First-principles data

| Formula | Space group | Case | Method | Remark | Result | measured |
|---|---|---|---|---|---|---|
| InNbO3 | R-3 | - | HSEsol | - | calculated minimum direct band gap 1.97 eV; calculated Eg (with SOC) 1.42 eV; theoretical density 4.94 g/cm³; energy above the convex hull of competing phases 82 meV/atom | - |
| SnSi23Se48(11-1) slab | C2, monoclinic | - | r2SCAN+rVV10 | - | γ_surf 0.12 J m-2 | - |
| RuGdCa2O6 | C2/m, monoclinic | - | r2SCAN+rVV10 | - | mean atomic volume 13.0 Å³ per atom | - |
| cubic Laves phase Ir2La(331) slab | - | - | DFT-r2SCAN | - | γ_surf 1.74 J m-2 | - |
| hR24-WB3 | R-3m | - | DFT-r2SCAN | - | theoretical density 9.82 g/cm³; energy above the convex hull of competing phases -23 meV/atom; E_coh 6.95 eV atom⁻¹; density of states at the Fermi level 0.09 per eV per atom | - |
| cubic BaCl2 | Fm-3m, cubic | - | r2SCAN+rVV10 | - | E_f -3.01 eV atom⁻¹ | BaCl2 (Pnma): formation enthalpy -205.6 kcal/mol, or -2.972 eV/atom (298 K) |
| CBrF3 | P2_1, monoclinic | - | r2SCAN+rVV10 | - | mean atomic volume 16.8 Å³ per atom | CBrF3 (P21/c): volume 17.63 Å³/atom (2 K, diffraction) |
| Ti7Al16AgO40 | Fmm2, orthorhombic | - | DFT-r2SCAN | - | bulk modulus 200 GPa | - |
| Cu2MnSiTe4 | I-42m | - | DFT-r2SCAN | - | bulk modulus 54 GPa | - |
| Hf7MnSrO16 | P1, triclinic | - | PBE0 | the magnetic order is undecided | largest atom-resolved magnetic moment 4.31 μ_B; μ_0M_s 0.19 T; E(lowest non-FM order) − E(FM) 0.0 meV per magnetic atom | - |
| Fe3Pd4 | C2/m | - | DFT-r2SCAN | - | mean atomic volume 13.9 Å³ per atom | - |
| fergusonite YNbO4 | C2/c | - | DFT-HSE06 | - | calculated minimum direct band gap 5.45 eV; calculated Eg (with SOC) 5.28 eV; theoretical density 5.56 g/cm³; energy above the convex hull of competing phases -99 meV/atom | optical gap 4.3 eV (luminescence excitation spectrum), band gap 4.56 eV (monoclinic fergusonite, powder, 300 K, diffuse reflectance), density 5.52 g/cm³ |
| Nb2Mn3Co | P63/mmc | (21-30) surface | DFT-r2SCAN | - | γ_surf 2.49 J m-2 | - |
| SnBiO2Cl | I4mm, tetragonal | - | r2SCAN+rVV10 | - | E_f -1.47 eV atom⁻¹ | - |
| Ni2ThGe2 | I4/mmm, tetragonal | - | DFT-r2SCAN | - | E_f -0.72 eV atom⁻¹ | - |
| W4Sr7O19(100) slab | C2/m, monoclinic | - | DFT-r2SCAN | - | γ_surf 0.70 J m-2 | - |
| stannite SnCdCu2Te4 | - | - | DFT-HSE06 | - | calculated energy gap 0.69 eV | - |
| Ga3ZnZr3(010) slab | Cmcm, orthorhombic | - | DFT-r2SCAN | - | γ_surf 1.68 J m-2 | - |
| Nb4O5 | P4_2/nmc, tetragonal | - | BEEF-vdW | - | theoretical density 6.87 g/cm³; energy above the convex hull of competing phases 44 meV/atom; density of states at the Fermi level 0.30 per eV per atom | - |
| Cr2V2C3 | Cmcm, orthorhombic | - | DFT-r2SCAN | - | shear modulus G 156 GPa; elastic modulus (E) 383 GPa | - |
| HfBa2Li2S5(10-1) slab | C2/m, monoclinic | - | DFT-r2SCAN | may be polar | γ_surf 0.84 J m-2 | - |
| Ni6Y3Si5 | Immm, orthorhombic | - | DFT-r2SCAN | - | theoretical density 6.20 g/cm³; energy above the convex hull of competing phases 95 meV/atom; E_coh 5.28 eV atom⁻¹; density of states at the Fermi level 0.61 per eV per atom | - |
| Ni2ZrCaAs2 | P-3m1, trigonal | - | r2SCAN+rVV10 | - | mean atomic volume 17.3 Å³ per atom | - |
| PtFe4 | I4/m, tetragonal | - | DFT-r2SCAN | - | theoretical density 11.02 g/cm³; energy above the convex hull of competing phases 5 meV/atom; E_coh 5.03 eV atom⁻¹; density of states at the Fermi level 0.53 per eV per atom | - |